Simulation summary

InSbSe (space group Pnma) / G0W0 with spin-orbit coupling / theoretical band gap Eg: 1.4 eV
tetragonal BiCuOTe (space group P4/nmm, #129) / DFT-r2SCAN (remark: without spin-orbit coupling) / theoretical band gap Eg: 0.1 eV; vs observed: band gap = 0.4 eV (optical measurement)
orthorhombic Gd3Si2O8Br (space group Ima2, #46) / DFT-HSE06 / theoretical band gap Eg: 5.7 eV
orthorhombic rubidium chromium fluoride (Rb2CrF8) (space group Pnma, #62) / DFT-HSE06 / theoretical band gap Eg: 2.2 eV
BaY2MgO5 (space group Immm) / r²SCAN+rVV10 / theoretical band gap Eg: 3.4 eV
monoclinic silver magnesium gallium selenide (AgMgGaSe3) (space group Cm, #8), start: r²SCAN / GW (G₀W₀@r²SCAN) / theoretical band gap Eg: 1.6 eV
rhombohedral mercury zinc telluride (HgZn4Te5) (space group R3m, #160) / HSE06+D3 / theoretical band gap Eg: 1.5 eV
antiperovskite Sr3SnO (space group Pm-3m, #221) / DFT-HSE06 / theoretical band gap Eg: 0.2 eV